Simulation summary

When Ru3RhCo2Al6 (Cm) (-1.2% biaxial strain in the (001) plane) is calculated with GGA-PBEsol, the unit cell dimension a is 8.208 Å, the unit-cell edge length b is 5.775 Å, the cell parameter along the c axis is 6.604 Å, the theoretical density is 7.668 g cm⁻³, the average nearest-neighbor distance ⟨dNN⟩ is 2.489 Å and the shortest Co–neighbor distance in the first coordination shell is 2.492 Å. When GeSi₂O₆ (C222) (+2% equibiaxial strain in (100)) is calculated with GGA-PBEsol, the unit cell dimension a is 5.070 Å, the unit-cell edge length b is 9.266 Å, the cell parameter along the c axis is 5.809 Å, the theoretical density is 2.736 g cm⁻³, the average nearest-neighbor distance ⟨dNN⟩ is 1.646 Å and the lattice strain perpendicular to the (100) planes is -1.980 %. When La₉Mn₈Fe₂As₁₀ (Immm) is calculated with GGA-PBE, the unit cell dimension a is 5.821 Å, the unit-cell edge length b is 13.84 Å and the cell parameter along the c axis is 14.79 Å. When Eu₂Pt₅Pd₂In₁₆ (Cmmm) is calculated with PBE+U, the unit cell dimension a is 12.30 Å, the unit-cell edge length b is 20.53 Å and the cell parameter along the c axis is 4.546 Å. When Mo2SiGe3 (Pm) (+1% biaxial strain in the (001) plane) is calculated with r²SCAN, the unit cell dimension a is 6.341 Å, the unit-cell edge length b is 3.462 Å, the cell parameter along the c axis is 8.493 Å, the theoretical density is 7.799 g cm⁻³, the average nearest-neighbor distance ⟨dNN⟩ is 2.580 Å and the shortest Si–neighbor distance in the first coordination shell is 2.511 Å. When KLiTa2O6 (R3) (-0.75% biaxial strain in the (0001) plane) is calculated with GGA-PBEsol, the unit cell dimension a is 5.500 Å, the cell parameter along the c axis is 13.93 Å, the theoretical density is 6.880 g cm⁻³, the average nearest-neighbor distance ⟨dNN⟩ is 2.016 Å, the shortest O–neighbor distance in the first coordination shell is 1.922 Å and the maximum first-shell bond length around oxygen is 2.133 Å. Experimentally, Ge3Bi2Te6 (R3m) has a = 4.273 Å (powder X-ray diffraction) and a density of 7.15 g/cm³ (directly measured density). We ran r2SCAN+rVV10 on Ge3Bi2Te6 (R3m) and found that its unit cell dimension a is 4.243 Å, its cell parameter along the c axis is 64.71 Å, its theoretical density is 6.919 g cm⁻³, its average nearest-neighbor distance ⟨dNN⟩ is 2.939 Å, its shortest Te–neighbor distance in the first coordination shell is 2.813 Å and its maximum first-shell bond length around tellurium is 3.277 Å. When Cs₂BaSnI₆ (P4/m) is calculated with GGA-PBEsol, the unit cell dimension a is 8.720 Å, the cell parameter along the c axis is 6.549 Å, the theoretical density is 4.279 g cm⁻³, the average nearest-neighbor distance ⟨dNN⟩ is 3.315 Å, the shortest I–neighbor distance in the first coordination shell is 3.109 Å and the maximum first-shell bond length around iodine is 3.365 Å. We ran PBE+U on KCr₃Mn₄O₁₂ (Im-3) and found that its unit cell dimension a is 7.477 Å. We ran GGA-PBE on Mo₂CuAl₅ (P4/mmm) and found that its unit cell dimension a is 3.779 Å, its cell parameter along the c axis is 8.284 Å, its theoretical density is 5.478 g cm⁻³ and its average nearest-neighbor distance ⟨dNN⟩ is 2.672 Å. When LiCu3Cr2F12 (Cmmm) is calculated with PBE+U, the unit cell dimension a is 6.594 Å, the unit-cell edge length b is 7.239 Å and the cell parameter along the c axis is 9.280 Å. When ordered In₀.₅Ga₀.₅S (P-6m2) is calculated with PBE+D3(BJ), the unit cell dimension a is 3.727 Å, the cell parameter along the c axis is 15.84 Å, the theoretical density is 4.333 g cm⁻³, the average nearest-neighbor distance ⟨dNN⟩ is 2.441 Å, the shortest S–neighbor distance in the first coordination shell is 2.382 Å and the maximum first-shell bond length around sulfur is 2.500 Å. We ran GGA-PBEsol on FeCoSi₄ (R-3m) (pressure: 10 GPa) and found that its unit cell dimension a is 3.720 Å, its cell parameter along the c axis is 18.21 Å, its theoretical density is 5.184 g cm⁻³, its average nearest-neighbor distance ⟨dNN⟩ is 2.276 Å, its shortest Si–neighbor distance in the first coordination shell is 2.276 Å and its maximum first-shell bond length around silicon is 2.282 Å. We ran GGA-PBE on Co₃Ni₃Cd₂C₂ (P4mm) (+1% equibiaxial strain in (110)) and found that its unit cell dimension a is 3.850 Å, its cell parameter along the c axis is 7.770 Å, its theoretical density is 8.679 g cm⁻³, its average nearest-neighbor distance ⟨dNN⟩ is 2.076 Å, its shortest Ni–neighbor distance in the first coordination shell is 1.925 Å and its maximum first-shell bond length around nickel is 1.967 Å. When Zn₃SSeTe (P3m1) (+3% equibiaxial strain in (11-20)) is calculated with GGA-PBE, the unit cell dimension a is 4.158 Å, the cell parameter along the c axis is 20.70 Å, the theoretical density is 4.783 g cm⁻³, the average nearest-neighbor distance ⟨dNN⟩ is 2.496 Å, the shortest Se–neighbor distance in the first coordination shell is 2.511 Å and the maximum first-shell bond length around selenium is 2.549 Å. Measurements on unstrained CdO (Fm-3m) find a density of 8.15 g/cm³ (293 K, crystalline). We ran GGA-PBEsol on wurtzite cadmium oxide (P6₃mc) (-1% equibiaxial strain in (0001)) and found that its unit cell dimension a is 3.601 Å, its cell parameter along the c axis is 5.780 Å, its theoretical density is 6.569 g cm⁻³, its average nearest-neighbor distance ⟨dNN⟩ is 2.189 Å, its shortest Cd–neighbor distance in the first coordination shell is 2.189 Å and its maximum first-shell bond length around cadmium is 2.205 Å. We ran GGA-PBEsol on PbSnSbCl (Amm2) and found that its unit cell dimension a is 3.479 Å, its unit-cell edge length b is 4.779 Å, its cell parameter along the c axis is 14.05 Å, its theoretical density is 6.866 g cm⁻³ and its average nearest-neighbor distance ⟨dNN⟩ is 2.993 Å. When Rh2CuSn (Fm-3m) is measured, a = 6.146 Å (Heusler). We ran GGA-PBEsol on Heusler Rh₂CuSn (Fm-3m) and found that its unit cell dimension a is 6.143 Å, its theoretical density is 11.12 g cm⁻³ and its average nearest-neighbor distance ⟨dNN⟩ is 2.660 Å. We ran GGA-PBE on Nb₄FeGe (P4/mcc) and found that its unit cell dimension a is 6.227 Å and its cell parameter along the c axis is 5.169 Å. We ran GGA-PBE on La2MoSbSe2 (P-4m2) and found that its unit cell dimension a is 4.064 Å, its cell parameter along the c axis is 9.664 Å, its theoretical density is 6.797 g cm⁻³, its average nearest-neighbor distance ⟨dNN⟩ is 2.955 Å, its shortest Sb–neighbor distance in the first coordination shell is 2.874 Å and its maximum first-shell bond length around antimony is 2.874 Å. When ordered Cd₀.₅Zn₀.₅O (P3m1) (+1.5% equibiaxial strain in (0001)) is calculated with r²SCAN, the unit cell dimension a is 3.447 Å, the cell parameter along the c axis is 11.10 Å, the theoretical density is 6.104 g cm⁻³, the average nearest-neighbor distance ⟨dNN⟩ is 2.048 Å, the shortest Zn–neighbor distance in the first coordination shell is 1.950 Å and the maximum first-shell bond length around zinc is 2.058 Å. When ordered In₀.₂₅Ga₀.₇₅N (Cm) (-1.5% equibiaxial strain in (100)) is calculated with GGA-PBEsol, the unit cell dimension a is 12.11 Å, the unit-cell edge length b is 3.217 Å, the cell parameter along the c axis is 5.593 Å, the theoretical density is 6.516 g cm⁻³, the average nearest-neighbor distance ⟨dNN⟩ is 1.955 Å and the shortest Ga–neighbor distance in the first coordination shell is 1.910 Å. We ran GGA-PBEsol on NbFeCoSi (F-43m) and found that its unit cell dimension a is 5.801 Å, its theoretical density is 8.024 g cm⁻³, its average nearest-neighbor distance ⟨dNN⟩ is 2.512 Å, its shortest Fe–neighbor distance in the first coordination shell is 2.512 Å and its maximum first-shell bond length around iron is 2.512 Å. We ran r²SCAN on ordered TaAs₀.₅P₀.₅ (Imm2) (-3% equibiaxial strain in (001)) and found that its unit cell dimension a is 3.264 Å, its unit-cell edge length b is 3.300 Å, its cell parameter along the c axis is 11.94 Å, its theoretical density is 12.09 g cm⁻³, its average nearest-neighbor distance ⟨dNN⟩ is 2.523 Å and its shortest As–neighbor distance in the first coordination shell is 2.563 Å.